Computed values

Calculations on interstitial H in Hf2TiN (Immm) with r2SCAN yield an E_b of one added H atom of 0.56 eV, an excess volume of the cell with one added H atom over the pristine cell of 0.1 Å^3 and a ΔM_tot of the cell on adding one H atom of 0.00 μB.

Calculations on NdZnGa3 (I4mm) with r2SCAN yield an enthalpy of formation of -0.54 eV/atom.

Calculations on tetragonal Ag2MgSiTe4 (#82) with r2SCAN yield a mass density of 5.17 g/cc, an energy above the convex hull of competing phases of 6 meV per atom and a cohesive energy (E_coh) of 2.99 eV/atom.

With r2SCAN, we obtain for rhombohedral O4SiZn2 (#148) a magnetic moment of 0.00 μB per atom.

Calculations on orthorhombic CSbZr3 (#63) with r2SCAN yield a computed E_gap of 0.00 eV.

With r2SCAN, we obtain for the (001) facet of orthorhombic GeHfTi2 (#63) a work function of 3.76 eV.

With r2SCAN+rVV10, against HSE06's band edges, we obtain for interstitial H in NbS2Br2 (C2/m) an energy separation between the deepest defect level and the nearest band edge of 1.07 eV, a donor ionization energy ΔE_D from the conduction band edge of 1.69 eV, a defect acceptor level above the valence band edge of 1.07 eV and a defect formation energy of interstitial hydrogen in the +1 charge state for E_F at the top of the valence band of 1.16 eV.

Calculations on BiAlTe (Pnma) with r2SCAN+rVV10 yield a compression modulus of 27 GPa.

Calculations on tetragonal BBe15Cu8Ga8Te32 (#81) with HSEsol yield a mass density of 5.66 g/cc and an energy above the convex hull of competing phases of 57 meV per atom.

Calculations on rhombohedral Mg3Pd3Zn2 (#160) with r2SCAN+rVV10 yield a computed E_gap of 0.00 eV.

Calculations on trigonal BaCa2MgO8Si2 (#147) with HSE06 yield a volume of 12.4 A^3/atom. When it is measured, the volume is 12.38 Å³/atom (diffraction).

With r2SCAN, we obtain for the (010) facet of monoclinic Ag2HgSSnTe3 (#8) (remark: on (010), C next to Ag, H to Ag and Te) a r²SCAN barrier height ΔE‡ for dissociating adsorbed CH4 of 2.21 eV, a DFT-r2SCAN reaction barrier for CH4 dissociation starting from the free molecule and clean surface of 2.096 eV and an E_TS for CH4 dissociation in r2SCAN of 2.10 eV.